{"compound": "ZrVF6", "space_group": "I4/mmm", "system": "La substituting for Zr, 1 in 4", "method": "PBEsol", "calculated maximum gap around the Fermi energy [eV]": 0.984, "calculated energy gap between occupied and unoccupied states [eV]": 0.000}
{"compound": "cubic strontium titanate", "space_group": "Pm3̄m", "system": "sulfur-for-oxygen substitution, 1 of 24 replaced", "method": "PBEsol", "calculated maximum gap around the Fermi energy [eV]": 1.329, "calculated energy gap between occupied and unoccupied states [eV]": 1.329, "observed": "undoped SrTiO3 (Pm-3m): band gap 3.2 eV (bulk)"}
{"compound": "GeSi₄C₅", "space_group": "R3m", "system": "neutral silicon-on-carbon antisite (site 3 of 5), supercell of 40 atoms", "method": "PBE0@PBE", "calculated maximum gap around the Fermi energy [eV]": 1.514, "calculated energy gap between occupied and unoccupied states [eV]": 1.514}
{"compound": "Zn₂SSe", "space_group": "P4̄m2", "system": "neutral selenium-on-sulfur antisite, supercell of 32 atoms", "method": "HSE06@PBE", "calculated maximum gap around the Fermi energy [eV]": 2.666, "calculated energy gap between occupied and unoccupied states [eV]": 2.666}
{"compound": "GeSiO₄", "space_group": "P2₁/c", "system": "neutral silicon-on-germanium antisite, supercell of 36 atoms", "method": "r2SCAN", "calculated maximum gap around the Fermi energy [eV]": 3.705, "calculated energy gap between occupied and unoccupied states [eV]": 3.705}
{"compound": "InAlPAs", "space_group": "R3m", "method": "HSE06@PBE", "calculated maximum gap around the Fermi energy [eV]": 1.268, "calculated energy gap between occupied and unoccupied states [eV]": 1.268}
{"compound": "HfO₂ (hafnium oxide)", "space_group": "P4₂/nmc", "system": "neutral vacant hafnium site, supercell of 24 atoms", "method": "HSE06@PBE", "calculated maximum gap around the Fermi energy [eV]": 3.246, "calculated energy gap between occupied and unoccupied states [eV]": 1.869, "net spin magnetisation per cell [μ_B]": 4, "largest local magnetic moment (spin contribution) [μ_B]": 0.434, "observed": "undoped HfO2 (phase not stated): band gap 5.8 eV (approximate value)"}
{"compound": "MgCdGa₄O₈", "space_group": "F4̄3m", "system": "tin-for-gallium substitution, 25% Sn doping", "method": "PBE", "calculated maximum gap around the Fermi energy [eV]": 1.517, "calculated energy gap between occupied and unoccupied states [eV]": 0.000}
{"compound": "Sr₂GaVO₆", "space_group": "Fm3̄m", "method": "PBEsol", "calculated maximum gap around the Fermi energy [eV]": 1.385, "calculated energy gap between occupied and unoccupied states [eV]": 1.385}
{"compound": "ZnTe (zinc telluride)", "space_group": "F4̄3m", "system": "neutral hydrogen interstitial defect, supercell of 32 atoms", "method": "PBE+D3(BJ)", "calculated maximum gap around the Fermi energy [eV]": 1.500, "calculated energy gap between occupied and unoccupied states [eV]": 0.000, "observed": "undoped ZnTe (F-43m): band gap 2.26 eV"}
{"compound": "Cd2Zn2S3Te", "space_group": "P3m1", "method": "HSE06+D3(BJ)", "calculated maximum gap around the Fermi energy [eV]": 0.335, "calculated energy gap between occupied and unoccupied states [eV]": 0.335}
{"compound": "Sr2ZrSnO6", "space_group": "I4/m", "system": "Pb substituting for Sr, 1 in 6", "method": "HSE03", "calculated maximum gap around the Fermi energy [eV]": 4.800, "calculated energy gap between occupied and unoccupied states [eV]": 4.800}
{"compound": "WMoO₄", "space_group": "P6̄m2", "system": "neutral molybdenum-on-tungsten antisite, supercell of 24 atoms", "method": "PBE0@PBE", "calculated maximum gap around the Fermi energy [eV]": 1.880, "calculated energy gap between occupied and unoccupied states [eV]": 1.880}
{"compound": "InGa₃Te₂S₂", "space_group": "P3m1", "system": "iodine-for-tellurium substitution (site 2 of 2), 1 of 8 replaced", "method": "revPBE+D3(BJ)", "calculated maximum gap around the Fermi energy [eV]": 0.447, "calculated energy gap between occupied and unoccupied states [eV]": 0.000}
{"compound": "LaYO3", "space_group": "P3m1", "system": "neutral Y vacancy, 30-atom cell", "method": "HSE06", "calculated maximum gap around the Fermi energy [eV]": 3.957, "calculated energy gap between occupied and unoccupied states [eV]": 1.468, "net spin magnetisation per cell [μ_B]": 3, "largest local magnetic moment (spin contribution) [μ_B]": 0.668}
{"compound": "ScAl3C3", "space_group": "P63/mmc", "system": "Pb substituting for Al (4-fold site), 1 in 24", "method": "PBE", "calculated maximum gap around the Fermi energy [eV]": 0.441, "calculated energy gap between occupied and unoccupied states [eV]": 0.000}